Calculated properties

crystal  symmetry  case  lab value  method  remark  result
K₈Li₈Cd₃S₁₁  I4̄m2, No. 119  -  -  r²SCAN+rVV10  -  mass per unit volume 2.68 g cm⁻³; formation energy with respect to competing phases 38 meV per atom; cohesive energy 3.24 eV per atom
Sm₂MnRu₂RhSi₄  C222, No. 21  -  -  DFT (r2SCAN)  -  compression modulus 147 GPa
BiNbO₄ (bismuth niobate)  Pnc2, No. 30  -  BiNbO4 (P-1): optical gap = 3.36 eV (at an unstated temperature, by diffuse reflectance, on a polycrystal)  r²SCAN+U  -  calculated min. direct gap 3.51 eV
RbCrCl₃  P2₁/c, No. 14  -  -  r²SCAN+U+rVV10  -  volume 25.6 Å3/atom
Ac₆OsI₁₀  P1̄, No. 2  -  -  r²SCAN+rVV10  -  largest atomic magnetic moment 0.17 μB; spontaneous magnetization 0.00 T; energy change from FM to the most stable non-FM ordering -20 meV per magnetic atom
WIrBeB₃  Pmc2₁, No. 26  -  -  DFT (r2SCAN)  -  shear modulus G 188.8 GPa; tensile modulus 459 GPa
KH₂PO₃S  Cm, No. 8  -  -  r²SCAN0  -  calculated energy band gap 7.10 eV
ordered Mg₀.₇₅Hg₀.₂₅Se  P4̄3m, No. 215  -  -  r²SCAN+rVV10  -  volume 26.7 Å3/atom
H2Si3O6  P43212  -  -  DFT (r2SCAN)  -  formation energy per atom -2.40 eV per atom
SiO₂ (silica)  I222, No. 23  -  -  DFT (PBE)  -  net magnetic moment μ 0.00 μB/atom
PdMoF6  R-3  -  -  r²SCAN+U  -  volume 13.8 Å3/atom
Ag2Re4O13  P2/m  -  -  DFT (PBEsol)  -  calculated energy band gap 0.00 eV
Cs₃Co₄O₈  P4̄, No. 81  transition: Curie  -  r²SCAN+U fit to orders, Monte Carlo  -  Curie temperature from energy mapping 902 K
HfGeO4  I41/a  -  -  DFT (r2SCAN)  without LO-TO splitting  ω_max(Γ) 800 cm⁻¹
KBeAs  P2₁3, No. 198  -  -  r²SCAN+rVV10  -  net magnetic moment μ 0.00 μB/atom
La₃Au₃As₄  I4̄3d, No. 220  -  -  hybrid DFT (HSE06)  -  calculated min. direct gap 1.32 eV
Ti₃Ir  Pm3̄m, No. 221  -  Ti3Ir (Pm-3n): volume = 15.71 Å³/atom (diffraction)  DFT (PBE)  -  volume 16.1 Å3/atom
GdCu6O8Cl  Fm-3m  -  -  DFT (r2SCAN)  -  mass per unit volume 5.96 g cm⁻³; formation energy with respect to competing phases -22 meV per atom; cohesive energy 4.46 eV per atom; DOS at EF 0.20 per eV per atom
Lu₁₂Ni₅Pd₂  Imm2, No. 44  -  -  DFT (r2SCAN)  -  calculated energy band gap 0.00 eV
ZrTiAgZn  F4̄3m, No. 216  -  -  DFT (r2SCAN)  -  largest atomic magnetic moment 1.21 μB; spontaneous magnetization 0.00 T; magnitude of the spin polarization at the Fermi level 0.0 %; energy change from FM to the most stable non-FM ordering -19 meV per magnetic atom
Ag2PbSiS4  I-42m  -  Ag2PbSiS4 (orthorhombic): band gap = 1.87 eV  hybrid DFT (HSE06)  -  calculated energy band gap 1.43 eV
K₅Ag₃F₁₂  C2/m, No. 12  -  -  DFT (r2SCAN)  -  largest atomic magnetic moment 0.81 μB; spontaneous magnetization 0.00 T; energy change from FM to the most stable non-FM ordering -58 meV per magnetic atom
Ba₃BeS₄  I4̄3m, No. 217  -  -  hybrid DFT (HSE06)  -  volume 25.9 Å3/atom
Ni₇Zn  Fm3̄m, No. 225  -  -  DFT (r2SCAN)  -  net magnetic moment μ 0.54 μB/atom
LiPd2AlO6  C2/m  -  -  DFT (r2SCAN)  -  formation energy per atom -1.44 eV per atom
KV₅S₈  Cm, No. 8  -  -  DFT (r2SCAN)  -  largest atomic magnetic moment 1.67 μB; spontaneous magnetization 0.09 T; energy change from FM to the most stable non-FM ordering -20 meV per magnetic atom
Ta₅B₄C  Pmmn, No. 59  -  -  DFT (PBE)  -  formation energy per atom -0.76 eV per atom
Gd₆PdGa₃  Cm, No. 8  -  -  DFT (r2SCAN)  -  volume 26.2 Å3/atom
CoMn(BO₃)₂  R3̄, No. 148  -  -  r²SCAN+U  -  mass per unit volume 4.41 g cm⁻³; formation energy with respect to competing phases 8 meV per atom
NaSrCuC₄  Cm, No. 8  -  -  DFT (r2SCAN)  -  calculated energy band gap 1.92 eV
NbVO3(OH)  P21  -  -  r²SCAN+rVV10  -  net magnetic moment μ 0.00 μB/atom
YMgInCl₆  P312, No. 149  -  -  r²SCANh  -  calculated energy band gap 4.33 eV